Simulation summary

ordered Hf₀.₅Zr₀.₅O₂ (space group P2₁) by MACE-MPA-0 (machine-learned potential) → ΔEf -3.63 eV per atom
Co₅Pd₂ (space group R3̄m) by PET-OMat-S (machine-learned potential) → ΔEf 0.08 eV per atom
ordered In₀.₅Ga₀.₅Se (space group R3m) by PBE+D3(BJ) → ΔEf -0.49 eV per atom
MnNiTe₂ (space group R3m) by rev-vdW-DF2 → ΔEf -0.11 eV per atom
Hf₂Te₂H₃F (space group Fmmm) by GGA-PBEsol → ΔEf -0.63 eV per atom
rock-salt hafnium nitride (space group Fm3̄m) by GGA-PBEsol (remark: doubtful: it includes the strain energy of another functional's geometry) → ΔEf -1.89 eV per atom [experiment: formation enthalpy -369.3 kJ/mol (298 K)]
In₃Sb₃SeTe₂S₆ (space group Cm) by PBE+D3 → ΔEf -0.45 eV per atom
sodium stannate (Na₂SnO₃) (space group C2/c) by PW91 (remark: doubtful: it includes the strain energy of another functional's geometry) → ΔEf -1.79 eV per atom [experiment: Na2SnO3 (phase not stated): formation enthalpy -276 kcal/mol (298 K)]
MgSn5O6 (space group Cm), sheet, 1 layer by DFT-LDA (remark: doubtful: it includes the strain energy of another functional's geometry) → ΔEf -1.66 eV per atom
ScZnAlO4 (space group R3m) by revPBE (remark: doubtful: it includes the strain energy of another functional's geometry) → ΔEf -2.64 eV per atom
MoSeTe (space group Pm) by optB88-vdW (remark: doubtful: it includes the strain energy of another functional's geometry) → ΔEf -0.31 eV per atom
Zr4Co2FeNiIn2 (space group Amm2) by GGA-PBEsol → ΔEf -0.39 eV per atom
Zr2Sn2Se5S3, sheet by LAK (remark: doubtful: it includes the strain energy of another functional's geometry) → ΔEf -0.91 eV per atom
Ge4STe3 (space group Cm) by PBE+rVV10L (remark: doubtful: it includes the strain energy of another functional's geometry) → ΔEf -0.13 eV per atom
SrRu₂As₂ (space group I4/mmm) by MACE-MPA-0 (machine-learned potential) → ΔEf -0.68 eV per atom
PtTe2 (space group P-3m1) by revPBE (remark: doubtful: it includes the strain energy of another functional's geometry) → ΔEf -0.34 eV per atom [experiment: formation enthalpy -81 kJ/mol (powder, 298.15 K, calorimetry)]
ordered ZnS₀.₈Te₀.₂ (space group I4̄m2) by r²SCAN → ΔEf -0.86 eV per atom
In3Ga3S2Se4 (space group Cm) by PBEsol+D3(BJ) (remark: doubtful: it includes the strain energy of another functional's geometry) → ΔEf -0.54 eV per atom
HfZrSn₂S₈ (space group Pm), free-standing 2D crystal, 1L by PET-OMat-S+D3(BJ) (machine-learned potential) → ΔEf -1.01 eV per atom
CoNiSi₄ (space group P4/mmm) by revPBE (remark: doubtful: it includes the strain energy of another functional's geometry) → ΔEf -0.35 eV per atom
Sn₂Ge₇Si₃ (space group P3m1) by DFT-LDA (remark: doubtful: it includes the strain energy of another functional's geometry) → ΔEf 0.09 eV per atom
ordered Sr₀.₇₅Ca₀.₂₅Pb₃ (space group Im3̄m) by r²SCAN → ΔEf -0.44 eV per atom
HfSn₃Ge₂Si₂O₁₆ (space group C2) by SevenNet-l3i5 (machine-learned potential) → ΔEf -2.03 eV per atom
PbCa₂F₆ (space group P3̄m1) by GGA-PBEsol → ΔEf -3.40 eV per atom
Zn₃SSeTe (space group P3m1) by MACE-MPA-0 (machine-learned potential) → ΔEf -0.63 eV per atom
Na2AgCu3Cl6 (space group P31m) by GGA-PBEsol → ΔEf -0.83 eV per atom
SrHfO3 (space group Imma) by r²SCAN (remark: doubtful: it includes the strain energy of another functional's geometry) → ΔEf -3.74 eV per atom [experiment: SrHfO3 (monoclinic): formation enthalpy -1827 kJ/mol]
Mg₂SiGeO₆ (space group Cm) by SevenNet-0 (machine-learned potential) → ΔEf -2.48 eV per atom
Fe₈SeSTe₆ (space group Amm2) by PET-OMat-S (machine-learned potential) → ΔEf -0.13 eV per atom
Ti₂Si₃C₅ (space group P3m1) by GGA-PBE → ΔEf -0.18 eV per atom
Ga₃P₃H₂ (space group R3m), free-standing 2D crystal, 1L by DFT-LDA → ΔEf -0.23 eV per atom
MoPO5 (space group P4/n) by GGA-PBEsol → ΔEf -2.12 eV per atom